Simulation summary

revPBE run on γ-TiAl (P4/mmm), +3% biaxial strain in the (001) plane, other dimensions held (remark: without LO-TO splitting) finished: highest zone-center phonon = 267 cm⁻¹
DFT-PBEsol run on tetragonal AlCuAg2 (I-4m2) finished: volume = 14.8 Å³ per atom
DFT-r2SCAN run on tetragonal NiLaBN (P4/nmm) finished: volume = 13.0 Å³ per atom; vs experiment: volume = 13.29 Å³/atom (diffraction)
DFT-PBEsol run on WC-type NbN (P-6m2) (remark: doubtful) finished: resistivity from phonons at 300 K (in the basal plane) = 27.41 μΩ cm, resistivity from phonons at 300 K (along c) = 39.02 μΩ cm, electron-phonon coupling constant λ = 0.101, electrons' mean free path at 300 K = 21.27 nm; vs experiment: NbN (cubic, Fm-3m): resistivity = 58 μΩ cm; NbN (fcc, Fm-3m): resistivity = 78 μΩ cm; NbN (phase not stated): electron–phonon coupling constant = 0.95 (femtosecond pump-probe reflectivity)
optB86b-vdW run on alpha-B, biaxial ε∥ = -3%, (0001) plane finished: computed band gap = 0.92 eV; vs experiment: unstrained B (phase not stated): band gap = 1.5 eV (approximate)
DFT-PBEsol run on KTaO3 (Pm-3m), at 15 GPa finished: lattice constant a = 3.906 Å, density = 7.468 g/cm³, mean distance to the nearest neighbour = 2.115 Å, shortest distance from Ta to its first shell of neighbours = 1.953 Å, longest distance from Ta to its first shell of neighbours = 1.953 Å, change in volume = -6.180 %; vs experiment: KTaO3 (cubic, Pm-3m) at ambient pressure: density = 7.015 g/cm³ (single crystal); KTaO3 (perovskite, Pm-3m) at ambient pressure: a = 3.989 Å (cubic or pseudocubic cell)
DFT-r2SCAN run on B2 AuZn (Pm-3m), at 10 GPa finished: electron-phonon coupling constant λ = 0.456, electrons' mean free path at 300 K = 14.56 nm
DFT-PBEsol run on hexagonal ordered Si0.5Sn0.5 (P-6m2) finished: elastic constant C44 = 27.60 GPa, Poisson's ratio (Hill average) = 0.249, Vickers hardness (empirical estimate) = 5.628 GPa, longitudinal speed of sound in a polycrystal = 4.954 km/s, transverse speed of sound in a polycrystal = 2.862 km/s, elastic Debye temperature = 316.2 K
SCAN run on tetragonal Sb2AlNAs2 (I-4m2) (remark: doubtful: it includes the strain energy of another functional's geometry) finished: formation energy = 0.29 eV per atom
PBE0 run on hexagonal CdSe finished: computed band gap = 2.05 eV; vs experiment: band gap = 1.7 eV (300 K)
PET-OMAD-S (machine-learned potential) run on CaMg2Sb2 (P-3m1) finished: volume = 27.7 Å³ per atom; vs experiment: volume = 28.51 Å³/atom (diffraction)
DFT-PBEsol run on O3-CoNaO2, under 2.5 GPa pressure finished: volume = 9.1 Å³ per atom
revPBE run on trigonal ordered Mg0.5Zn0.5Se (P3m1) finished: lowest optical phonon at the zone centre (negative if imaginary) = 52.72 cm⁻¹
DFT-PBEsol run on cubic K3Sb finished: density = 2.739 g/cm³; vs experiment: density = 2.59 g/cm³ (cubic, X-ray density)
DFT-PBE run on wurtzite AlSb (P63mc) finished: hole mass (harmonic mean over directions) = 0.194 m_e; vs experiment: AlSb (F-43m): hole mass = 0.4 m_e (mean value)
DFT-PBEsol run on Al2PSb (P-4m2), on the lattice of Al2PAs finished: computed smallest direct gap = 0.361 eV